According to DFT-PBEsol, Mn2CoPtNi12 in No. 139 has an average volume per atom of 11.0 Å³ per atom.
According to CHGNet 0.3.0 (machine-learned potential), body-centered cubic gold has an average volume per atom of 18.2 Å³ per atom. Measurements on Au (Fm-3m) find a volume of 16.96 Å³/atom (diffraction).
At the DFT-PBE level, AlB2-type chromium diboride in No. 191 shows an average volume per atom of 7.7 Å³ per atom. When CrB2 (P6/mmm) is measured, the volume is 7.82 Å³/atom (diffraction).
At the DFT-PBE level, Ag2ZrWS6 in No. 146 shows an average volume per atom of 20.9 Å³ per atom.